mBEEF gives Rb5KO2Te in P4/mmm a V/N of 39 Å³ per atom. PET-OMAD-S (machine-learned potential) gives Ga3NAs2 in Imm2 a V/N of 18 Å³ per atom. HSE06 gives Cu2HgGeS2Te2 in Fmm2 a V/N of 24 Å³ per atom. r2SCAN gives Mg3HgSe4 in P-43m (+1.6% biaxial strain parallel to (111)) a V/N of 27 Å³ per atom. HSE06 predicts that BeLi2Br4 in I-42m has a V/N of 27 Å³ per atom. r2SCAN predicts that lithium indium oxide in R-3m has a V/N of 11 Å³ per atom. rSCAN predicts that gold in R-3m has a V/N of 18 Å³ per atom. Experiment gives Au (Fm-3m) a volume of 16.88 Å³/atom (293 K, diffraction). r2SCAN+SOC gives InGa5AlSb7 in R3m a V/N of 30 Å³ per atom. optB88-vdW gives ZrAl3-type Pd3In in I4/mmm a V/N of 16 Å³ per atom. HISS gives Cd5Se2Te3 in R3m a V/N of 32 Å³ per atom. PBEsol gives TiCu4Al in F-43m a V/N of 13 Å³ per atom. r2SCAN gives Ti3CoRh2 in P4/mmm a V/N of 14 Å³ per atom.